Simulation summary

PBE predicts that NbWSi$_{4}$ in Cmmm has an electronic DOS in a window of about ±0.2 eV centered on the Fermi energy of 0.261 states/eV per atom.
PBE gives NaNO$_{2}$ in Imm2 (ε_[010] = -1%, uniaxial) a lattice parameter a of 3.662 angstrom, a lattice constant b of 5.420 angstrom, a lattice parameter c of 5.616 angstrom, a ρ$_{calc}$ of 2.056 g cm⁻³, a mean nearest-neighbour (NN) spacing of 1.581 angstrom and a shortest N nearest-neighbour distance of 1.273 angstrom. Measurements on NaNO2 (Imm2) find a = 3.518, b = 5.382, c = 5.535 Å (120 K, on the paper's own axes). Measurements on unstrained NaNO2 (β, Imm2) find a density of 2.168 g/cm³ (298 K).
PBEsol predicts that LaTi$_{2}$RuO$_{6}$ in Cm has a formation energy per atom of -2.5 eV per atom.
PBE predicts that HfCo$_{3}$P$_{2}$ in P6/mmm has a formation energy per atom of -0.7 eV per atom.
PBEsol predicts that monoclinic MnV$_{2}$O$_{6}$ has a mean atomic volume of 11 Å^3/atom. Measurements on it find a volume of 11.39 Å³/atom (diffraction).
PBEsol predicts that RhIrAl$_{2}$ in P4/mmm has an electronic DOS in a window of about ±0.2 eV centered on the Fermi energy of 0.275 states/eV per atom and a mean carrier speed at the Fermi energy of 4.506 10⁵ m/s.
PBEsol predicts that magnetite (Fe$_{3}$O$_{4}$) in Fd$\bar{3}$m (ε_[001] = -1%, uniaxial) has a computed band gap E$_{g}$ of 0.0 eV.
PBE gives a 2D sheet of Sn$_{2}$GeMgO$_{4}$ (+1.6% uniaxial strain along the shortest lattice vector) (remark: doubtful) an E$_{vac}$ − E$_{VBM}$ of 4.6 eV.